DFT results

MnVP2 (Pmn2_1)
functional: MACE-MPA-0 (machine-learned potential)
bulk elastic modulus: 107 GPa

cadmium oxide (F-43m)
functional: DFT (PBEsol)
bulk elastic modulus: 105 GPa
experiment: CdO (Fm-3m): bulk modulus 150 GPa (powder, high-pressure X-ray diffraction)

ordered InAs0.25P0.75 (P-43m)
functional: PET-OMat-S (machine-learned potential)
bulk elastic modulus: 55 GPa

Pd12In3Pb (Im-3m)
functional: MACE-MPA-0 (machine-learned potential)
bulk elastic modulus: 123 GPa

ZrTa5C6 (P-3m1)
functional: DFT (PBEsol)
bulk elastic modulus: 325 GPa

face-centered cubic silver
functional: rev-vdW-DF2
bulk elastic modulus: 98 GPa
experiment: bulk modulus 104 GPa (fcc)

VNbCN (P3m1)
functional: SevenNet-0 (machine-learned potential)
bulk elastic modulus: 267 GPa

Cu3NiAl4 (Im-3m)
functional: DFT (PBE)
bulk elastic modulus: 131 GPa

SnSi2Ge3 (I-4m2)
functional: DFT (PBEsol)
bulk elastic modulus: 71 GPa

Ta2WMo2 (Cm)
functional: PET-OMat-S (machine-learned potential)
bulk elastic modulus: 234 GPa

Zr2TiNiSi4 (Pm)
functional: PET-OMat-S (machine-learned potential)
bulk elastic modulus: 132 GPa

InGa2PAs2 (I-4m2)
functional: PET-OMat-S (machine-learned potential)
bulk elastic modulus: 60 GPa

W (Im-3m)
functional: DFT (PBEsol)
bulk elastic modulus: 324 GPa
experiment: bulk modulus 308 GPa (bcc, earlier compression experiment)

MgGaAl14 (R-3m)
functional: SevenNet-0 (machine-learned potential)
remark: doubtful: it relaxed to a cell whose proportions differ from the given one's by over 8%
bulk elastic modulus: 71 GPa

Ti2N2O (Cmc2_1)
functional: SevenNet-0 (machine-learned potential)
bulk elastic modulus: 43 GPa

HfTiSi4 (P2/c)
functional: PET-OMAD-S (machine-learned potential)
bulk elastic modulus: 135 GPa

SnSi2CGe2 (P3m1)
functional: SevenNet-0 (machine-learned potential)
bulk elastic modulus: 67 GPa

Cu3Rh (Pm-3m)
functional: PET-MAD-S 1.6 (machine-learned potential)
bulk elastic modulus: 146 GPa

In3AlGa2N6 (P31m)
functional: PET-OMat-S (machine-learned potential)
bulk elastic modulus: 139 GPa

InGaAl2O6 (Cm)
functional: SevenNet-l3i5 (machine-learned potential)
bulk elastic modulus: 151 GPa

CuZnSe2 (R3m)
functional: MACE-MPA-0 (machine-learned potential)
bulk elastic modulus: 55 GPa

ordered Cd0.8Hg0.2Te (Imm2)
functional: Stillinger-Weber (force field)
bulk elastic modulus: 43 GPa

CoNiGeSi (P2_1/m)
functional: MACE-MPA-0 (machine-learned potential)
bulk elastic modulus: 155 GPa

Y2Sc3In3N8 (Pmm2)
functional: DFT (PBE)
bulk elastic modulus: 170 GPa